First-principles data

According to DFT-PBEsol, tetragonal Fr$_{5}$CuO$_{2}$Te [P4/mmm, no. 123] (-2% equibiaxial strain in (110)) has a min. optical phonon freq. at Γ (imag. as negative) of 23.69 1/cm.

According to PBEsol+D3(BJ), monoclinic AuCdI$_{3}$ [C2/m, no. 12] (remark: without LO-TO splitting) has a top zone-centre optical mode of 161 1/cm.

According to DFT-PBEsol, orthorhombic Al$_{4}$P$_{2}$AsSb [Pmm2, no. 25] (remark: doubtful) has an ε$_{s}$ of 11.8.

At the DFT-r2SCAN level, cubic MgLu$_{2}$Zn [Fm$\bar{3}$m, no. 225] shows a N(E) within ~0.2 eV of E$_{F}$ of 0.782 states/eV per atom, an avg. Fermi velocity v$_{F}$ of 3.600 10⁵ m/s, a direction-averaged Drude plasma frequency of 3.592 eV and a directionally averaged resistivity–mean free path product of 17.18 10⁻¹⁶ Ω m².

According to PET-OMat-S (machine-learned potential), tetragonal LaTaN$_{2}$Te [P4mm, no. 99] has a bulk modulus B$_{0}$ of 106 GPa.

According to r²SCAN+D3(BJ), trigonal HfSnS$_{4}$ [P3m1, no. 156] (uniaxial [1$\bar{1}$00] strain of +1.5%) (remark: without LO-TO splitting) has a top zone-centre optical mode of 356 1/cm.

At the MACE-MPA-0 (machine-learned potential) level, monoclinic Sc$_{5}$GaN$_{6}$ [P2/m, no. 10] shows a volume per atom of 11.2 A^3/atom.

According to DFT-PBEsol, CuBi2MnO6 [C2/m] (remark: not the ground state) has a volume per atom of 11.9 A^3/atom.

According to DFT-r2SCAN, TiTaAl2 [Cmmm] has a heat of formation of -0.38 eV atom⁻¹.

At the DFT-HSE06 level, hexagonal In$_{3}$V$_{2}$NiSe$_{6}$ [P$\bar{6}$2m, no. 189] shows a N(E) within ~0.4 eV of E$_{F}$ of 0.254 states/eV per atom, a degree of spin polarisation around E$_{F}$ of 48.05 %, a maximum zone-centre phonon frequency ω$_{max}$ of the modelled cell of 328.7 1/cm and a highest spin magnetic moment among all atomic sites of 1.274 μ_B.

At the PET-OMat-S (machine-learned potential) level, monoclinic Cd$_{2}$Sn$_{2}$P$_{3}$Sb [C2, no. 5] (+3% equibiaxial strain in (010)) shows a volume per atom of 29.2 A^3/atom.

At the PET-OMAD-S (machine-learned potential) level, hexagonal ZrCuIn [P6$_{3}$/mmc, no. 194] shows a heat of formation of -0.27 eV atom⁻¹.

According to DFT-HSE06, tetragonal Ti$_{3}$Mo [P4/nmm, no. 129] has a theoretical band gap of 0.00 eV.

At the DFT-r2SCAN level, tetragonal Ga$_{3}$BP$_{4}$ [P$\bar{4}$m2, no. 115] shows a bulk modulus B$_{0}$ of 102 GPa.

According to MACE-MPA-0+D3(BJ) (machine-learned potential), tetragonal RbNa$_{2}$SbO$_{4}$ [I$\bar{4}$2m, no. 121] (+2% equibiaxial strain in (001)) has a strain-induced change in total energy of 3.494 meV/atom and an average in-plane stress (σ$_{xx}$ + σ$_{yy}$)/2 (tensile > 0) of 1.636 GPa.

At the GFN1-xTB (tight binding) level, 4H-SiC [P63mc] (+1.5% biaxial strain in the (10-10) plane) shows a theoretical E$_{g}$ (direct) of 3.060 eV. In experiments on unstrained SiC (cubic, F-43m), the smallest direct gap is 6.0 eV (300 K).

According to DFT-PBEsol, rhombohedral CuAuV$_{2}$O$_{6}$ [R3, no. 146] (remark: doubtful: it relaxed to a cell whose proportions differ from the given one's by over 8%) has a m$_{e}$* of 2.73 mₑ.

According to SevenNet-l3i5 (machine-learned potential), orthorhombic Mg$_{3}$TaNb$_{2}$Pt$_{6}$ [Cmmm, no. 65] has a volume per atom of 16.7 A^3/atom.

According to SevenNet-0 (machine-learned potential), tetragonal Mo$_{5}$CuAl$_{2}$ [P$\bar{4}$m2, no. 115] has a volume per atom of 15.1 A^3/atom.

At the DFT-PBEsol level, trigonal Pb$_{4}$Zn$_{2}$Se$_{5}$Te [P$\bar{3}$m1, no. 164] (remark: without LO-TO splitting) shows a top zone-centre optical mode of 158 1/cm.

At the r²SCAN+D3(BJ) level, trigonal Se [P3$_{1}$21, no. 152] (+4.5% equibiaxial strain in (0001)) shows a min. optical phonon freq. at Γ (imag. as negative) of 93.40 1/cm and a κ$_{ph}$ ∥ c at 300 K of 3.129 W/(m K). Experiment gives unstrained Se (P3121) a thermal conductivity of 4.52 W/(m K) (along c, 300 K, compiled reference value).

According to DFT-PBEsol, monoclinic La$_{2}$LuScO$_{6}$ [P2$_{1}$/c, no. 14] has a volume per atom of 13.7 A^3/atom.

At the BEEF-vdW level, tetragonal TaWGe [P4/nmm, no. 129] shows a theoretical band gap of 0.00 eV.

According to DFT-HSE06, cubic Cs$_{3}$SO$_{4}$Cl [P$\bar{4}$3m, no. 215] has a min. optical phonon freq. at Γ (imag. as negative) of -27.30 1/cm.

According to DFT (LDA), NaCl-type SnS (remark: doubtful: the cell's symmetry or starting geometry may have kept it from a lower structure) has a volume per atom of 23.1 A^3/atom. When it is measured, the volume is 24.39 Å³/atom (diffraction).

According to PBEsol+SOC, tetragonal WTaMoRu [P4mm, no. 99] (with the lattice vectors of TiTaMoRu) has a N(E) within ~0.2 eV of E$_{F}$ of 0.695 states/eV per atom and an avg. Fermi velocity v$_{F}$ of 3.416 10⁵ m/s.

According to TASK, monoclinic Ta$_{2}$Mo [C2/m, no. 12] has a N(E) within ~0.2 eV of E$_{F}$ of 0.882 states/eV per atom and an avg. Fermi velocity v$_{F}$ of 5.075 10⁵ m/s.

According to DFT-r2SCAN, rhombohedral TiCrC$_{2}$ [R3m, no. 160] (with the lattice vectors of TiMoC$_{2}$) has a min. optical phonon freq. at Γ (imag. as negative) of 204.5 1/cm.

According to DFT-PBEsol, orthorhombic Ba$_{2}$ZnO$_{3}$ [Cmc2$_{1}$, no. 36] (remark: without LO-TO splitting) has a top zone-centre optical mode of 623 1/cm.

According to HISS, cubic IrNiCuAl [F$\bar{4}$3m, no. 216] has a theoretical band gap of 0.00 eV.

At the r²SCAN+rVV10 level, YAlI4 [C2/m] (on the lattice of YGaI4) (remark: without LO-TO splitting) shows a top zone-centre optical mode of 198 1/cm.

At the DFT-r2SCAN level, SnGe [Imm2] (+1.12% shear strain between [010] and [100]) (remark: without LO-TO splitting) shows a top zone-centre optical mode of 250 1/cm.